First-principles data

crystal & symmetry & system & method & remark & result & lab value \\
\hline
MnNiTe2O8 & P-3m1, #164 & with the lattice vectors of MnNiSe2O8 & HSE06 & - & largest single-site spin moment (m_max) 4.494 μ_B & - \\
LiMgCoPb & F-43m & - & LDA & doubtful & largest single-site spin moment (m_max) 0.000 μ_B & - \\
SrRuTeO6 & P-31c, #163 & - & SCAN0 & - & largest single-site spin moment (m_max) 1.614 μ_B & - \\
Ca2VCrF10 & P-1, #2 & P = 6 GPa & PBEsol & - & largest single-site spin moment (m_max) 2.752 μ_B & - \\
CsAuMnTe2 & Cmme & spins parallel & LDA & - & largest single-site spin moment (m_max) 4.406 μ_B & - \\
CoPt4Fe3 & I4/mmm & - & r2SCAN & not the ground state & largest single-site spin moment (m_max) 3.364 μ_B & - \\
SrLaVO4 & Fmm2, #42 & - & HISS & - & largest single-site spin moment (m_max) 1.602 μ_B & - \\
triiron nitride & P6_322, #182 & spin spiral with a rotation angle of 90° & PBEsol & - & largest single-site spin moment (m_max) 1.772 μ_B; energy relative to the FM-initialized state 77.85 meV per Fe atom & Fe3N (P6322): ordered moment 2 μB (powder, for Fe, SQUID magnetometry) \\